Calculations on ordered Sn0.5Si0.5O2 (C2, No. 5) with PET-OMAD-S (machine-learned potential) yield a V/N of 18.1 Å^3/atom.
With PET-OMat-S (machine-learned potential), we obtain for As1 Ni1 (P6_3/mmc, No. 194) (starting from the wurtzite structure) a V/N of 17.2 Å^3/atom. Measurements on As1 Ni1 (Cmc21) find a volume of 14.27 Å³/atom (diffraction).
Calculations on Li8 O6 Sn1 (R-3, No. 148) with MACE-MPA-0 (machine-learned potential) yield a V/N of 9.1 Å^3/atom. Experimentally, it has a volume of 8.77 Å³/atom (diffraction).
Calculations on Ca1 Nb1 O6 Sc2 (R32, No. 155) with SevenNet-l3i5 (machine-learned potential) yield a V/N of 12.8 Å^3/atom.
With MACE-MPA-0 (machine-learned potential), we obtain for Co1 Cr1 Ru1 Si1 (F-43m, No. 216) a V/N of 12.2 Å^3/atom.
With LDA, we obtain for C1 Cr1 S1 (Pmn2_1, No. 31) (-0.8% biaxial strain parallel to (001)) a V/N of 10.5 Å^3/atom.
Calculations on ordered Ga0.25Al0.75As0.25Sb0.75 (Cm, No. 8) (-1% biaxial strain parallel to (100)) with PET-OMAD-S (machine-learned potential) yield a V/N of 27.0 Å^3/atom.
With GGA-PBE, we obtain for F7 K2 Mn2 Rb1 (I4/mmm, No. 139) (+0.5% biaxial strain parallel to (001)) (remark: not the ground state) a V/N of 16.8 Å^3/atom.
Calculations on C2 N2 Nb3 Ti1 (P3m1, No. 156) (-0.5% biaxial strain parallel to (0001)) with PET-OMat-S (machine-learned potential) yield a V/N of 11.1 Å^3/atom.
Calculations on rhombohedral graphite (C) (+1.5% biaxial strain parallel to (0001)) with LDA (remark: doubtful: the pseudopotential, basis or grid may have caused an error) yield a V/N of 8.6 Å^3/atom. Experiment gives unstrained C (R-3m) a volume of 8.74 Å³/atom (diffraction).
Calculations on Nb4VC2N3 (P-6m2) (-0.75% uniaxial strain along [11-20]) with PET-MAD-S 1.6 (machine-learned potential) yield a V/N of 10.7 Å^3/atom.
With GGA-PBEsol, we obtain for Mo2 N3 Ta1 (P-6m2, No. 187) (-2% uniaxial strain parallel to [0001]) a V/N of 10.0 Å^3/atom.
Calculations on Ga4 N1 (P-43m, No. 215) with LDA yield a V/N of 15.4 Å^3/atom.
With PBE+D3(BJ), we obtain for Bi1 Cd1 Cl1 O2 (P2_1/m, No. 11) (-1% uniaxial strain parallel to [001]) a V/N of 19.1 Å^3/atom. Measurements on unstrained Bi1 Cd1 Cl1 O2 (P21/m) find a volume of 18.65 Å³/atom (293 K, diffraction).
Calculations on Si7 Sn5 (P3m1, No. 156) with GFN1-xTB (tight binding) yield a V/N of 26.1 Å^3/atom.
Calculations on Cd1 S6 Zn5 (R3m, No. 160) (-1% uniaxial strain parallel to [0001]) with Stillinger-Weber (force field) yield a V/N of 20.5 Å^3/atom.